DFT results

| Compound | Space group | System | Functional | Remark | Result | measured |
|---|---|---|---|---|---|---|
| ordered Mg0.5Cd0.5Te | P-4m2 | - | DFT (PBEsol) | - | energy relative to the R3m structure 1.07 meV/atom | - |
| ZnMg2O3 | P3m1 | P3m1-ordered, unlike-pair fraction 33% | DFT (r2SCAN) | - | density 3.800 g/cm³; mean distance to the nearest neighbour 1.971 Å; lattice constant a 3.268 Å; lattice constant c 15.31 Å | - |
| Al3N2P | P3m1 | - | SevenNet-l3i5 (machine-learned potential) | - | volume 13.3 Å³ per atom | - |
| ordered Ge0.25Si0.75O2 | C2 | +2% (001) biaxial strain, out-of-plane dimension fixed | DFT (PBEsol) | - | calculated smallest direct gap 4.556 eV | - |
| TlBiSe2 | R-3m | -1.2% biaxial strain in the (0001) plane | DFT (PBEsol) | - | lattice constant a 4.190 Å; lattice constant c 22.48 Å; density 8.327 g/cm³; mean distance to the nearest neighbour 3.002 Å; shortest distance from Tl to its first shell of neighbours 3.188 Å; longest distance from Tl to its first shell of neighbours 3.188 Å | unstrained TlBiSe2 (R-3m): a = 4.25 Å (X-ray diffraction) |
| MnLaF7 | P21 | - | PBE+U | - | largest spin moment on one atom 2.950 μB | - |
| K2Ca2AsBi | P4mm | on the lattice of K2Ca2AsSb | DFT (PBE) | - | bulk modulus 21 GPa | - |
| C54-TiSi2 | - | - | WC | - | volume 13.9 Å³ per atom | volume 14.14 Å³/atom (diffraction) |
| ZnHg2PbTe4 | Pmm2 | (001) in-plane biaxial strain of +0.5% | DFT (PBE) | - | volume 38.1 Å³ per atom | - |
| NbAs | I41md | - | PET-MAD-S 1.6 (machine-learned potential) | - | lowest optical phonon at the zone centre (negative if imaginary) 146.7 cm⁻¹ | - |
| NbScO4 | P-4m2 | under 8 GPa pressure | SCAN | - | volume 10.3 Å³ per atom | - |
| In4SbP3 | P-43m | +1.6% biaxial strain in the (001) plane | PET-OMat-S (machine-learned potential) | without LO-TO splitting | top optical phonon 278 cm⁻¹ | - |